Simulation summary

We ran SevenNet-l3i5+D3(BJ) (machine-learned potential) on Al4As3Sb (Cm) and found that its lowest optical phonon at the zone centre (negative if imaginary) is 62.82 cm⁻¹.
When Ti2N2ClBr (Pmm2) is calculated with PBEsol0, the computed smallest direct gap is 2.273 eV.
When In2Te3 (R-3m) (at 4.5 GPa) is calculated with PBE+D3(BJ), the elastic constant C33 is 91.04 GPa and the elastic constant C44 is 23.62 GPa.
When LaPt2Si2 (P4/nmm) is calculated with DFT (PBE), the lattice constant a is 4.330 Å, the lattice constant c is 9.906 Å, the density is 10.46 g/cm³, the mean distance to the nearest neighbour is 2.635 Å, the shortest distance from Pt to its first shell of neighbours is 2.470 Å and the longest distance from Pt to its first shell of neighbours is 2.516 Å. Experiment gives it a = 4.291, c = 9.836 Å (polycrystal, 295 K, powder X-ray diffraction).
We ran PBEsol+D3(BJ) on γ-P3N5 ((001)-plane biaxial strain: +2.4%) and found that its hole mass (harmonic mean over directions) is 0.967 m_e, its energy relative to the unstrained cell is 17.70 meV/atom and its mean in-plane stress, positive in tension is 12.66 GPa.
When AlGaO3 (R3c) is calculated with PBE+D3, the computed smallest direct gap is 3.673 eV. In experiments on AlGaO3 (alloy, R-3c), the band gap is 6.45 eV (film, XPS energy-loss onset).
When PtNiSn (P63/mmc) (at 10 GPa) is calculated with DFT (PBEsol), the density of states at the Fermi level is 0.453 states/eV per atom.
We ran DFT-LDA on Sn2Pb2Se3Te (P4/mmm) and found that its elastic constant C44 is 19.04 GPa, its Poisson's ratio (Hill average) is 0.250, its longitudinal speed of sound in a polycrystal is 3.622 km/s, its transverse speed of sound in a polycrystal is 2.090 km/s and its elastic Debye temperature is 228.2 K.